{"compound": "RuCu3Ga5", "space_group": "I-4m2", "system": "at 5 GPa", "method": "DFT (PBEsol)", "optical reflectivity at a wavelength of 589 nm [%]": 64.08, "refractive index at a wavelength of 589 nm": 3.443, "Im(ñ) at 589 nm": 4.313, "refractive index at a wavelength of 193 nm": 0.970, "Im(ñ) at 193 nm": 2.217}
{"compound": "Ge5Si7C4", "space_group": "Pm", "method": "TM", "DOS near E_F (about ±0.4 eV) [states/eV per atom]": 0.082}
{"compound": "tetragonal calcium magnesium zinc silicide CaMgZnSi2", "space_group": "I-4m2, No. 119", "method": "DFT (PBEsol)", "bulk modulus K [GPa]": 64}
{"compound": "tetragonal intermetallic Zr4MoGa", "space_group": "P4/mcc, No. 124", "method": "DFT (PBEsol)", "bulk modulus K [GPa]": 122}
{"compound": "cubic rubidium palladium hydride Rb2PdH6", "space_group": "Fm-3m, No. 225", "method": "DFT-LDA", "bulk modulus K [GPa]": 19}
{"compound": "trigonal titanium manganese selenide TiMn2Se6", "space_group": "P-3m1, No. 164", "system": "at 3 GPa", "method": "rMS-RPBEl", "DOS near E_F (about ±0.2 eV) [states/eV per atom]": 0.331, "spin polarization near E_F [%]": 32.28, "largest single-site spin moment (m_max) [μ_B]": 3.168}
{"compound": "orthorhombic intermetallic Ti2Ni3", "space_group": "Cmcm, No. 63", "system": "+2% uniaxial strain along [100]", "method": "r2SCAN meta-GGA", "longest center-to-vertex distance in the Ni coordination polyhedron [Å]": 2.834, "average lateral strain [%]": -0.573}
{"compound": "monoclinic copper bismuth oxide CuBiO2", "space_group": "P2_1/m, No. 11", "method": "MACE-MPA-0+D3(BJ) (machine-learned potential)", "atomic volume [Å³ per atom]": 16}
{"compound": "tetragonal intermetallic FeNi6Cu", "space_group": "P4/mmm, No. 123", "method": "DFT (PBEsol)", "Voigt–Reuss–Hill shear modulus [GPa]": 102.6, "isotropic Young's modulus in the Voigt–Reuss–Hill (VRH) scheme [GPa]": 266.4, "C11 [GPa]": 300.9, "C12 [GPa]": 180.9, "C13 [GPa]": 179.3, "C33 [GPa]": 301.3}
{"compound": "tetragonal intermetallic YScIn6", "space_group": "P4/mmm, No. 123", "method": "rSCAN", "remark": "doubtful: it includes the strain energy of another functional's geometry", "formation energy from the elements [eV/atom]": -0.5}
{"compound": "Pd2CuSn4", "space_group": "R-3m", "system": "+1% biaxial strain in the (11-20) plane", "method": "HSE06 hybrid DFT", "DOS near E_F (about ±0.2 eV) [states/eV per atom]": 0.293, "strain energy [meV atom⁻¹]": 1.559, "mean in-plane stress σ_∥ (positive = tensile) [GPa]": 1.189}
{"compound": "tetragonal yttrium manganese lead silicide YMn2PbSi", "space_group": "I4mm, No. 107", "system": "on the lattice of YMn2GeSi", "method": "DFT (PBEsol)", "net magnetization [μB per atom]": 0.7}
{"compound": "tetragonal intermetallic Nb2Cu", "space_group": "I4/mcm, No. 140", "method": "DFT-LDA", "atomic volume [Å³ per atom]": 15}
{"compound": "trigonal Pb2BO3Br", "space_group": "P321, No. 150", "method": "AM05", "C13 [GPa]": 12.11, "C33 [GPa]": 30.67, "C44 [GPa]": 9.97, "Voigt-Reuss-Hill Poisson ratio ν_VRH": 0.305, "longitudinal sound speed in the polycrystalline material [km/s]": 2.704, "isotropic aggregate V_S [km/s]": 1.433}
{"compound": "NaBrF6", "space_group": "R-3m", "method": "RS-DDH", "calculated minimum direct energy gap [eV]": 7.016}
{"compound": "WSSe", "space_group": "R3m", "method": "optB88-vdW", "calculated bandgap energy [eV]": 0.8, "experiment": "WSSe (P3m1): optical gap = 1.9 eV (film, 1 layer, 0 K, photoluminescence)"}